formula & symmetry & case & theory & remark & result & experimental value \\
\hline
Ti₂NiCo₄Ru & R-3m & - & GGA-PBEsol & - & density of states within about 0.2 eV of the Fermi level 1.013 states/eV per atom; spin polarisation near the Fermi level -30.29 %; largest spin moment on one atom 1.380 μB & - \\
Cu₂BaGe & P6₃/mmc & - & SevenNet-l3i5 (machine-learned potential) & - & lowest optical phonon at the zone centre (negative if imaginary) 19.62 cm⁻¹ & - \\
Hg₃Sc₂Sb₄ & P-43m & +3.6% uniaxial strain parallel to [110] & HSE & - & calculated band gap 0.86 eV & - \\
Mg₃BeS₂Se₂ & R3m & (10-10) in-plane biaxial strain of -1.5% & r²SCAN & - & volume 22.1 Å³ per atom & - \\
BiPbAu & P3m1 & (0001) biaxial strain, ε_∥ = +2%, ε_⊥ = 0 & HSE & - & calculated band gap 0.00 eV & - \\
Ti3NbFe2 & P4/mmm & - & r²SCAN+rVV10 & - & volume 14.2 Å³ per atom & - \\
Ti₂LaBaO₆ & P4/mmm & - & SCAN & doubtful: it includes the strain energy of another functional's geometry & energy of formation -3.58 eV per atom & - \\
Y4LuP5 & I4/m & - & OFR2 & - & reflectance at 589 nm 36.92 %; refractive index at 589 nm 3.224; extinction coefficient at 589 nm 1.613; refractive index at 193 nm 1.937; extinction coefficient at 193 nm 2.224 & - \\
MoV₂Ge₂Si₄ & C2 & at 6 GPa & r²SCAN & - & density of states within about 0.2 eV of the Fermi level 0.450 states/eV per atom & - \\
HgAgAu₅Pd₂ & P1 & - & DFT-LDA & - & density of states within about 0.4 eV of the Fermi level 0.340 states/eV per atom & - \\
Al₃In₄NAs₆ & R3m & - & r²SCAN & - & lattice constant a 4.076 Å; lattice constant c 70.22 Å; density 4.948 g/cm³; mean distance to the nearest neighbour 2.436 Å & - \\
PdVS₂ & P-6m2 & - & HSE & - & elastic constant C13 59.73 GPa; elastic constant C33 499.2 GPa; elastic constant C44 34.46 GPa; Poisson's ratio (Hill average) 0.288; longitudinal speed of sound in a polycrystal 5.930 km/s; transverse speed of sound in a polycrystal 3.236 km/s & - \\
Li2PdAl & F-43m & - & AM05 & - & elastic constant C44 54.13 GPa; Poisson's ratio (Hill average) 0.303; longitudinal speed of sound in a polycrystal 5.160 km/s; transverse speed of sound in a polycrystal 2.744 km/s; elastic Debye temperature 380.8 K & - \\
Xe & Fm-3m & initial space group R-3m & rVV10 & - & calculated band gap 5.73 eV & Xe (solid): band gap 9.28 eV (ionization to conduction band bottom) \\
CoFe₂B₂ & P4/mbm & - & DFT-LDA & doubtful: it relaxed to a cell whose proportions differ from the given one's by over 8% & energy of formation -0.38 eV per atom & - \\
Ni₂Co₃Ba & P6/mmm & in the unit cell of BaRh₃Ni₂ & HSE & - & density of states within about 0.2 eV of the Fermi level 0.333 states/eV per atom; spin polarisation near the Fermi level -41.26 %; largest spin moment on one atom 2.081 μB & - \\
HgN2 & C2/m & - & DFT-LDA & - & mean electron mass 0.18 electron masses & - \\
As2SO2 & P1 & - & HSE06+D3 & - & calculated band gap 3.63 eV & - \\
Mo2CrN & P63/mmc & - & WC & - & density of states within about 0.2 eV of the Fermi level 1.106 states/eV per atom; spin polarisation near the Fermi level -10.16 % & - \\
ReRb₂CsO₄ & I-4 & - & HSE & - & volume 22.7 Å³ per atom & - \\
Co₂LuAs₂ & I4/mmm & - & HSE & - & volume 15.3 Å³ per atom & - \\
Sc4SSeTe4 & Cm & - & r²SCAN+D3(BJ) & doubtful & mean electron mass 0.60 electron masses & - \\
Au₃Pt₂ & I4/mmm & - & GGA-PBEsol & - & volume 16.2 Å³ per atom & - \\
MnC4N6 & P42/mnm & - & PBEsol+SOC & not the ground state & largest spin moment on one atom 4.371 μB; largest orbital moment on one atom, in size 0.001 μB & MnC4N6 (Pnnm): ordered moment 4.61 μB (for Mn, neutron powder diffraction) \\